compound  symmetry  case  experiment  method  remark  result
NaYCo4O8  F-43m, no. 216  biaxially strained by -2% in the (001) plane  -  r²SCAN  doubtful  hole mass (harmonic mean over directions) 6.856 m_e
CsMg2Zn2Bi3  R-3m, no. 166  -  -  PET-MAD-S 1.6 (machine-learned potential)  -  elastic constant C44 15.93 GPa; Poisson's ratio (Hill average) 0.223; longitudinal speed of sound in a polycrystal 2.928 km/s; transverse speed of sound in a polycrystal 1.748 km/s; elastic Debye temperature 181.4 K
MgY2  I4/mmm  on the lattice of MgLa2  -  PBEsol  -  elastic Debye temperature 248.0 K
TiC  P63/mmc  at 4 GPa  -  BLYP  -  theoretical band gap 0.00 eV
C8H8Br4  P21/c, no. 14  P = 1 GPa  -  HSE06+D3(BJ)  -  theoretical smallest direct gap 4.543 eV; hole mass (harmonic mean over directions) 1.325 m_e
rubidium iodide  R3m, no. 160  -  RbI (Fm-3m): electron mass 0.72 m_e (polaron mass, low temperature, cyclotron resonance)  SOGGA  -  mean electron mass 0.34 m_e
Sb2InSn  P4/mmm, no. 123  biaxially strained by -3% in the (001) plane  -  PBEsol  doubtful: the k-mesh, or the interpolation on it, may be too coarse  density of states within about 0.2 eV of the Fermi level 0.470 states/eV per atom; mean Fermi velocity 9.456 10⁵ m/s
SnPbAs2  R3m, no. 160  -  -  LDA  -  density of states within about 0.2 eV of the Fermi level 0.479 states/eV per atom; mean Fermi velocity 7.621 10⁵ m/s
MnPt5  Amm2, no. 38  -  -  PET-OMat-S (machine-learned potential)  -  energy of formation -0.17 eV/atom
CaRhO6Br  P312, no. 149  -  -  HSE06  -  mean electron mass 1.31 m_e
cubic sodium metatantalate  -  -  -  LDA  doubtful  mean electron mass 0.39 m_e
Cu2CdSiSe4  Ama2, no. 40  -  -  r²SCAN  -  volume 22.9 Å³/atom
chromous sulfide  P63/mmc, no. 194  biaxially strained by +1.2% in the (0001) plane  unstrained CrS (P63/mmc): volume 14.81 Å³/atom (diffraction)  PBEsol  -  volume 13.5 Å³/atom
MoRhCo6  P4/mmm, no. 123  -  -  LDA (VWN)  -  theoretical band gap 0.00 eV
C10H6N2O4  P-1  at 3 GPa  -  optPBE-vdW  -  theoretical smallest direct gap 1.792 eV
MgCd3SSe3  P3m1, no. 156  biaxially strained by -4.5% in the (0001) plane  -  vdW-DF3-opt1  -  theoretical smallest direct gap 0.676 eV
Sb2S2Se  Pnnm, no. 58  -  -  PBEsol  -  highest zone-centre vibration of the computed cell 241.4 cm⁻¹
Pt3AgCu4In4  P3m1, no. 156  -  -  PET-OMat-S (machine-learned potential)  without LO-TO splitting  top optical phonon 172 cm-1
NiCr2TiO6  R3  -  -  PBEsol  -  energy of formation -2.06 eV/atom
RbNaBa2P2  P-4m2, no. 115  -  -  r²SCAN  -  energy of formation -0.85 eV/atom
CdHgSSe  P3m1, no. 156  -  -  PBEsol  -  lattice constant a 4.237 Å; lattice constant c 6.911 Å; density 6.552 g/cm³; mean distance to the nearest neighbour 2.563 Å
Rb2TiF5  P4/mmm, no. 123  -  -  PBEsol  -  density of states within about 0.2 eV of the Fermi level 0.285 states/eV per atom; spin polarisation near the Fermi level 100 %; largest spin moment on one atom 0.795 μB
A15 Cr3Ru  -  -  -  PET-OMat-S (machine-learned potential)  -  energy of formation 0.08 eV/atom
SmIr3B  Pm-3m  -  -  r²SCAN  -  density of states within about 0.2 eV of the Fermi level 1.670 states/eV per atom; spin polarisation near the Fermi level 69.22 %; largest spin moment on one atom 5.047 μB
α-diantimony tritelluride  -  shear strain of +3.38% between the [1-100] and [0001] directions  -  rev-vdW-DF2  -  energy relative to the unstrained cell 3.095 meV/atom; shear stress 0.839 GPa
Ti2MoGe2  P4/mbm  -  -  PET-OMAD-S (machine-learned potential)  without LO-TO splitting  top optical phonon 340 cm-1
Ca4Bi2O  I4/mmm  +0.5% uniaxial strain along [100]  -  HSE12  -  theoretical smallest direct gap 2.025 eV
B2 RhIn  -  ε_[111] = +1%, uniaxial  unstrained RhIn (Pm-3m): volume 16.32 Å³/atom (diffraction)  r2SCAN+rVV10  -  volume 16.5 Å³/atom
Al3B3As4Sb2  P3m1, no. 156  -  -  r²SCAN  -  lattice constant a 3.809 Å; lattice constant c 19.11 Å; density 4.541 g/cm³; mean distance to the nearest neighbour 2.291 Å
Mg2TiO4  Imma  -2.4% biaxial strain in the (010) plane, other dimensions held  -  r²SCAN  doubtful: two programs disagree under PBEsol  energy relative to the unstrained cell 15.34 meV/atom
SnHf2S5Te  P3m1, no. 156  -  -  rev-vdW-DF2  -  volume 23.1 Å³/atom
HfOs4Zn2Ge  P4/mmm, no. 123  -  -  HSE06  -  energy of formation 0.01 eV/atom